W2ZnAl [P4/mmm, no. 123]; SevenNet-l3i5 (machine-learned potential); elastic stiffness c44: 119.6 GPa; ν_VRH: 0.403; longitudinal sound velocity v_l (polycrystalline): 4.567 km/s; S-wave velocity of the polycrystalline material: 1.843 km/s; elastic Debye temperature θ_D: 251.0 K
Rb3BrI2 [P4/mmm, no. 123]; DFT (PBEsol); B_0: 15 GPa
W2Mo2S3Se5 [P3m1, no. 156], -0.75% biaxial strain in the (0001) plane; GFN1-xTB (tight binding); electron effective mass: 1.02 m_e
GaP [Pa-3, no. 205]; GFN1-xTB (tight binding) (remark: without LO-TO splitting); highest-frequency Γ mode without LO–TO splitting: 333 cm-1 [expt.: GaP (zinc blende, F-43m): highest zone-centre phonon 367 cm⁻¹ (Raman spectroscopy)]
ZnB2CSi [Pmn21], +2.4% uniaxial strain along [100]; DFT (PBEsol); a: 2.949 Å; unit-cell parameter b: 10.87 Å; lattice constant c: 3.943 Å; volumetric mass density: 3.341 g/cm^3; mean distance to the closest neighbouring atom: 1.837 Å; minimum distance from Si to its nearest neighbors: 2.066 Å
ordered In0.625Ga0.375 [Pmmm, no. 47]; DFT (PBEsol); formation energy per atom: 0.0 eV atom⁻¹
Ni3Cu3Sn2 [R-3m]; r2SCAN meta-GGA (remark: doubtful: it includes the strain energy of another functional's geometry); formation energy per atom: 0.0 eV atom⁻¹
NbTi [Pm-3m]; PET-OMAD-S (machine-learned potential); G_H: 2.02 GPa; E_Hill: 6.01 GPa; elastic stiffness c11: 117.7 GPa; elastic stiffness c12: 115.5 GPa; elastic stiffness c44: 3.01 GPa; ν_VRH: 0.491 [expt.: Ti0.5Nb0.5 (alloy, Im-3m): Young's modulus 85 GPa (polycrystal, annealed 800 °C and water quenched)]
PbSrRu2O6 [P4mm, no. 99]; r2SCAN meta-GGA; magnetic moment per atom: 0.4 μB/atom
ordered CdS0.5Se0.5 [P3m1, no. 156], -4.5% biaxial strain in the (0001) plane; DFT (PBEsol) (remark: without LO-TO splitting); highest-frequency Γ mode without LO–TO splitting: 285 cm-1
Ca2SbVO6 [P21/c]; CHGNet 0.3.0 (machine-learned potential); B_0: 131 GPa
NiCu3 [Fm-3m]; DFT (PBE); formation energy per atom: 0.0 eV atom⁻¹
ordered Cd0.5Hg0.5Te [P3m1, no. 156]; DFT (PBEsol); atomic volume: 34 Å³ per atom
RuPtPdNi [Pmmm, no. 47], on the lattice of FePtPdNi; RPBE; density of states within about 0.2 eV of the Fermi energy: 1.504 states/eV per atom; average band velocity magnitude at E_F: 3.008 10⁵ m/s; largest single-site spin moment (m_max): 0.000 μB
ZrMo3N4 [P-3m1]; SevenNet-0 (machine-learned potential); wavenumber of the lowest-lying optical phonon at the Brillouin zone centre (negative if imaginary): 73.71 cm-1
GeC7 [P-43m, no. 215], -0.5% biaxial strain in the (001) plane; DFT (PBE); harmonic mean of the directional hole effective masses: 0.349 m_e; strain energy per atom: 1.240 meV/atom; mean in-plane stress σ_∥ (positive = tensile): -3.854 GPa
Ta2MnFe [P4/mmm, no. 123]; vdW-DF-C09; magnetic moment per atom: 0.2 μB/atom
InAl3N4 [Cm], +0.5% uniaxial strain along [001]; DFT (PBEsol); atomic volume: 12 Å³ per atom
ScIr2 [Fd-3m, no. 227], on the lattice of ScNi2; DFT (PBE); mean distance to the closest neighbouring atom: 2.584 Å; average distance from the Ir site to its 6 nearest neighbors: 2.443 Å
RhSn [P213], -0.5% uniaxial strain along [110]; DFT-LDA (remark: doubtful); density of states within about 0.2 eV of the Fermi energy: 0.232 states/eV per atom
MgVPCl [P4/mmm, no. 123], -0.75% biaxial strain in the (001) plane; DFT (PBE); a: 3.697 Å; lattice constant c: 5.125 Å; volumetric mass density: 3.358 g/cm^3; mean distance to the closest neighbouring atom: 2.563 Å; minimum distance from Cl to its nearest neighbors: 2.563 Å; longest center-to-vertex distance in the Cl coordination polyhedron: 2.614 Å
Ti3Ta2VN6 [Amm2, no. 38]; PET-OMat-S (machine-learned potential); wavenumber of the lowest-lying optical phonon at the Brillouin zone centre (negative if imaginary): 121.1 cm-1
PbZnSe2 [R-3m, no. 166], at 1 GPa; MACE-MPA-0 (machine-learned potential); atomic volume: 24 Å³ per atom
V3PdHg8 [P4/mmm, no. 123]; optB88-vdW; spin polarization near the Fermi level: 34.70 %; largest single-site spin moment (m_max): 3.030 μB